A15 V3Ir, uniaxial strain ∥ [001]: +3% / DFT (LDA) / volume: 13 Å³/atom; vs experiment: unstrained V3Ir (Pm-3n): volume = 13.70 Å³/atom (diffraction)
Al5 Ni2 Ru3 (P4/mmm) / DFT-HSE06 / volume: 13 Å³/atom
Ag1 Ga5 S8 (F-43m) / DFT-r2SCAN / volume: 19 Å³/atom
rock-salt ZnTe (Fm-3m) / MS2 / volume: 22 Å³/atom; vs experiment: ZnTe (F-43m): volume = 28.08 Å³/atom (diffraction)
Mg2 Pt1 Zn3 (R-3m) / BLYP / volume: 17 Å³/atom
Ge2 Ir1 Ni1 Pd2 (P-4m2) / DFT-r2SCAN / volume: 15 Å³/atom
Ta5Rh (P4/mmm) / DFT-r2SCAN / volume: 17 Å³/atom
As4 Ca3 Ga2 (C2/c) / DFT (LDA) / volume: 23 Å³/atom